Computed values

| formula | space group | system | functional | remark | result | observed |
|---|---|---|---|---|---|---|
| Ge3 La1 Rh1 | #107 | using the LaCoGe₃ cell parameters | DFT (r2SCAN) | - | density of states within about 0.2 eV of the Fermi level 0.294 states/eV per atom | - |
| Ca1 La1 Pd1 Zn2 | #44 | biaxially strained by +2.4% in the (100) plane | DFT (PBEsol) | - | density of states within about 0.2 eV of the Fermi level 0.706 states/eV per atom; energy relative to the unstrained cell 7.477 meV/atom; mean in-plane stress, positive in tension 2.149 GPa | - |
| Ca2 Ni1 Rh3 | #166 | - | hybrid DFT (HSE06) | - | density of states within about 0.2 eV of the Fermi level 0.569 states/eV per atom; shear modulus (Hill average) 55.09 GPa; Young's modulus (Hill average) 144.2 GPa; elastic constant C11 211.9 GPa; elastic constant C12 98.44 GPa; elastic constant C13 77.41 GPa | - |
| Al1 Bi1 La1 O6 Ru1 | #146 | at p = 6 GPa | BEEF-vdW | - | density of states within about 0.2 eV of the Fermi level 0.451 states/eV per atom; spin polarisation near the Fermi level -94.87 %; largest spin moment on one atom 0.730 μB | - |
| C4 Nb3 Zr1 | #221 | - | r2SCAN+SOC | - | density of states within about 0.2 eV of the Fermi level 0.315 states/eV per atom | - |
| La2PtZnSi2 | P-6m2 | - | hybrid DFT (HSE06) | - | density of states within about 0.2 eV of the Fermi level 0.655 states/eV per atom | - |
| Au2 Ga2 S3 Se1 | #160 | - | r2SCAN+D3(BJ) | - | density of states within about 0.2 eV of the Fermi level 0.285 states/eV per atom | - |
| Ni3 Ti2 | #12 | - | DFT (PBEsol) | - | density of states within about 0.2 eV of the Fermi level 0.946 states/eV per atom; shear modulus (Hill average) 55.73 GPa; Young's modulus (Hill average) 151.7 GPa; Poisson's ratio (Hill average) 0.361; longitudinal speed of sound in a polycrystal 5.912 km/s; transverse speed of sound in a polycrystal 2.759 km/s | - |
| Al1 Ga1 Pt1 Ru1 | #216 | - | DFT (r2SCAN) | - | density of states within about 0.2 eV of the Fermi level 0.331 states/eV per atom; mean Fermi velocity 4.469 10⁵ m/s; Drude plasma energy (mean over directions) 4.581 eV; resistivity times mean free path, ρλ (mean over directions) 17.85 10⁻¹⁶ Ω m² | - |
| hcp Co | P63/mmc | +2% uniaxial strain along [1-100] | mBEEF | - | density of states within about 0.2 eV of the Fermi level 0.802 states/eV per atom; spin polarisation near the Fermi level -68.84 %; largest spin moment on one atom 1.773 μB; energy relative to the unstrained cell 1.782 meV/atom; uniaxial stress, positive in tension 3.993 GPa | unstrained Co (P63/mmc): ordered moment 1.71 μB (powder, for Co) |
| As1 Ga2 In2 N3 | #25 | (010)-plane biaxial strain: +3.6%, cell clamped out of plane | HSE03 | - | density of states within about 0.2 eV of the Fermi level 0.091 states/eV per atom; energy relative to the unstrained cell 34.23 meV/atom; mean in-plane stress, positive in tension 8.870 GPa | - |
| ScInZr2C4 | Cmmm | - | DFT (r2SCAN) | - | density of states within about 0.2 eV of the Fermi level 0.529 states/eV per atom | - |
| ZrPd2Ag | I4/mmm | - | r2SCAN-L | - | density of states within about 0.2 eV of the Fermi level 0.423 states/eV per atom; mean Fermi velocity 4.950 10⁵ m/s | - |
| Hf1 Mo1 Rh1 Zr1 | #99 | - | r2SCAN+SOC | - | density of states within about 0.2 eV of the Fermi level 0.774 states/eV per atom | - |
| Co1 P1 Pd1 | #129 | - | r2SCAN+rVV10 | - | density of states within about 0.2 eV of the Fermi level 0.246 states/eV per atom | - |
| TaVMoRu | P4mm | +1.5% biaxial strain in the (100) plane, other dimensions held | hybrid DFT (HSE06) | - | density of states within about 0.2 eV of the Fermi level 0.252 states/eV per atom; mean Fermi velocity 4.608 10⁵ m/s; energy relative to the unstrained cell 12.92 meV/atom; mean in-plane stress, positive in tension 8.953 GPa | - |
| In1 Zr3 | #194 | - | OFR2 | - | density of states within about 0.2 eV of the Fermi level 0.938 states/eV per atom | - |
| Ba2Au | P-3m1 | +3% shear strain between [11-20] and [0001] | DFT (PBEsol) | - | density of states within about 0.2 eV of the Fermi level 0.777 states/eV per atom; mean Fermi velocity 4.390 10⁵ m/s; energy relative to the unstrained cell 0.566 meV/atom; shear stress 0.132 GPa | - |
| S4 V1 W1 | #38 | using the NbWS₄ cell parameters | HSE06+D3(BJ) | doubtful | density of states within about 0.2 eV of the Fermi level 0.057 states/eV per atom; spin polarisation near the Fermi level 65.84 %; largest spin moment on one atom 1.087 μB | - |
| RuPd5GeSi2 | Amm2 | - | hybrid DFT (HSE06) | - | density of states within about 0.2 eV of the Fermi level 0.352 states/eV per atom | - |
| BaLaSi2Ge2 | P-3m1 | - | AM05 | - | density of states within about 0.2 eV of the Fermi level 0.474 states/eV per atom | - |
| Cd1 Ir2 Sn2 | #164 | biaxially strained by +2% in the (0001) plane | OFR2 | - | density of states within about 0.2 eV of the Fermi level 0.476 states/eV per atom; energy relative to the unstrained cell 7.956 meV/atom; mean in-plane stress, positive in tension 3.596 GPa | - |
| Au2 In1 Ni1 | #139 | using the Au₂AgIn cell parameters | rMS-RPBEl | - | density of states within about 0.2 eV of the Fermi level 0.551 states/eV per atom; mean Fermi velocity 7.093 10⁵ m/s; largest spin moment on one atom 0.000 μB | - |
| gamma-TiCu | P4/nmm | -3% biaxial strain in the (110) plane | DFT (LDA) | - | density of states within about 0.2 eV of the Fermi level 0.585 states/eV per atom; mean Fermi velocity 3.963 10⁵ m/s | - |